Simulation summary

1. cubic Rb2LiTlCl6 (Fm-3m, cubic), on the lattice of Cs2LiTlCl6: HSE06 calculated energy band gap 2.87 eV
2. rhombohedral KNbO3 (R3m, rhombohedral), +0.5% uniaxial strain along [1-100]: HSE06 (remark: doubtful: the cells may differ in a second way, such as a distortion that only some of them made, so their differences needn't come from the stated change) calculated energy band gap 3.67 eV
3. monoclinic AlIn3Ge2S2 (C2, monoclinic): DSH calculated energy band gap 1.06 eV
4. cubic K2NaAs (F-43m, cubic): HSEsol calculated energy band gap 1.10 eV
5. HgTe (F-43m): MN15 calculated energy band gap 0.91 eV [measured: band gap = 0 eV (a semimetal, at an unstated temperature)]
6. monoclinic Ca4Sn2SeS7 (Pm, monoclinic): HSE06 calculated energy band gap 1.57 eV
7. tetragonal KRb3Pt2H4 (P-4m2, tetragonal), -0.8% uniaxial strain along [100]: HSE06 calculated energy band gap 2.81 eV
8. tetragonal NiPtAu8 (P4/m, tetragonal): HSE06 calculated energy band gap 0.00 eV